Calculated properties

At the B3LYP level, Cs2HfO3 (Cmcm) shows a computed minimum direct band gap of 5.56 eV and a mass density of 6.02 g cm⁻³.
At the an estimate of Eu²⁺'s light (r²SCAN+U ΔSCF and a learned potential's force constants) level, fluorite-type barium fluoride shows an estimated Stokes shift of divalent europium luminescence of 0.23 eV and an estimated spectral width of the luminescence band of divalent europium at room temperature of 191 meV.